Calculated properties

We ran DFT (PBEsol) on Nb$_{2}$W [P$\bar{3}$m1] (+0.5% biaxial strain in the (0001) plane) and found that its calculated bandgap is 0.00 eV.
We ran HSE06 hybrid DFT on CrSi$_{2}$ [P6$_{4}$22] and found that its calculated bandgap is 1.39 eV. In experiments on it, the band gap is 0.35 eV.
When ordered PbS$_{0.5}$Se$_{0.5}$ [R$\bar{3}$m] (at 0.5 GPa) is calculated with DFT (PBEsol), the calculated bandgap is 0.15 eV. As measured, PbS0.5Se0.5 (alloy, Fm-3m) at ambient pressure has a band gap of 0.33 eV (300 K).
When CuYOTe [P3m1] is calculated with DFT (PBE), the calculated bandgap is 0.00 eV.
When zinc-blende CdTe (on the lattice of HgTe) is calculated with HSE06+D3(BJ), the calculated bandgap is 1.51 eV. In experiments on unstrained CdTe (β, F-43m), the band gap is 1.44 eV (300 K).
We ran r²SCANh on ScYN2 [C2] and found that its calculated bandgap is 1.03 eV.
When Hf2Si3C5 [P3m1] (+3% biaxial strain in the (11-20) plane) is calculated with HSE06@PBE, the calculated bandgap is 1.73 eV.
When Co$_{2}$Zr$_{2}$PSb [R3m] (at 1.5 GPa) is calculated with GW (G₀W₀@PBE), the calculated bandgap is 1.34 eV.
We ran DFT (PBEsol) on ordered Ge$_{0.5}$Si$_{2.5}$N$_{4}$ [Pm] (+2.25% biaxial strain in the (001) plane, other dimensions held) and found that its calculated bandgap is 3.56 eV.
When Rb$_{12}$IClBr$_{10}$ [C2/m] (at 4.5 GPa) is calculated with HSE06@PBE, the calculated bandgap is 5.41 eV.
When orthorhombic NiTiSi [Pnma] (-1.5% biaxial strain in the (010) plane) is calculated with DFT (PBE), the calculated bandgap is 0.00 eV.
When Na$_{2}$K$_{2}$H$_{4}$SeS$_{3}$ [Cm] (+6.75% shear strain between [100] and [010]) is calculated with HSE03, the calculated bandgap is 3.71 eV.
We ran DFT-LDA on InScMn2O6 [P-3m1] (-3.6% biaxial strain in the (0001) plane, other dimensions held) and found that its calculated bandgap is 0.00 eV.
We ran revPBE on fluorite-type CoSi$_{2}$ [Fm$\bar{3}$m] (-2.25% biaxial strain in the (110) plane, other dimensions held) and found that its calculated bandgap is 0.00 eV.
We ran WC on rock-salt SiC [Fm-3m] and found that its calculated bandgap is 0.00 eV. Experimentally, SiC (hexagonal, P63mc) has a band gap of 3.26 eV.
We ran r2SCAN meta-GGA on LaScSb [I4/mmm] and found that its calculated bandgap is 0.00 eV.
When zinc-blende ZnSe [F$\bar{4}$3m] is calculated with HSE06@PBE, the calculated bandgap is 2.37 eV. Measurements on it find a band gap of 2.7 eV (zincblende, 298 K).
When TiSiO$_{4}$ [F$\bar{4}$3m] is calculated with DFT (PBEsol), the calculated bandgap is 4.13 eV.
When MnI$_{2}$ [P$\bar{3}$m1] is calculated with HSE06 hybrid DFT (remark: not the ground state), the calculated bandgap is 3.13 eV. In the lab, MnI2 (P-3m1) shows a band gap of 4.4 eV (film, 1 layer, scanning tunnelling microscopy and spectroscopy).
When TaNbV2O10 [Pm] (+2% uniaxial strain along [010]) is calculated with DFT (PBEsol), the calculated bandgap is 1.42 eV.
When MnGeO3 [R3c] is calculated with HSEsol (remark: not the ground state), the calculated bandgap is 2.20 eV.
When Sn3S2Se4 [C2/m] (C2/m order with 33% unlike pairs) is calculated with HSE06@PBE, the calculated bandgap is 1.11 eV.
We ran DFT (PBEsol) on CaH$_{2}$GeO$_{4}$ [I$\bar{4}$2d] and found that its calculated bandgap is 4.18 eV.
When PtSnS$_{3}$Se [P3m1] is calculated with GW (G₀W₀@PBE) (remark: doubtful: the step to a band edge, which was taken from another method's bands, may not hold here), the calculated bandgap is 1.07 eV.